First-principles data

- TlI-type tin(II) sulfide, uniaxial strain ε = -1.6% along [010]: HSEsol theoretical energy gap 0.58 eV; vs experimental value: unstrained SnS (alpha-SnS, orthorhombic Pnma): band gap 1.05 eV
- tetragonal cesium tetrafluoromanganate(II) (Cs₂MnF₄) [I4/mmm]: vdW-DF theoretical energy gap 2.30 eV
- orthorhombic ZrNa₂Cs₂Se₄ [C222]: DFT (PBEsol) theoretical energy gap 2.48 eV
- trigonal W₃MoSSe₇ [P3m1]: HSE06+D3(BJ) theoretical energy gap 1.29 eV